Formula  Symmetry  Case  Functional  Calculated band gap [eV]  measured
tetragonal Na2Cs2PBr  P4mm, no. 99  -  GGA-PBEsol  0.34  -
rhombohedral Cr2Te3  R-3, no. 148  -  HSE  0.00  -
TaMnRhAl  F-43m  -  GW (G₀W₀@LDA)  0.23  -
tetragonal Au3IrTi4  P4/mmm, no. 123  -  GGA-PBEsol  0.00  -
NaNb4O5F  P4/mmm  +1% biaxial strain in the (001) plane  SCAN  0.00  -
WGeSi  I4mm  +3% biaxial strain in the (001) plane, other dimensions held  GGA-PBE  0.00  -
CsCl-type RbI  Pm-3m  -1% biaxial strain in the (001) plane  r²SCAN  4.18  unstrained RbI (rocksalt, Fm-3m): band gap 6.1 eV
cubic TiHfLaKO6  F-43m, no. 216  external pressure of 8 GPa  r²SCAN  2.96  -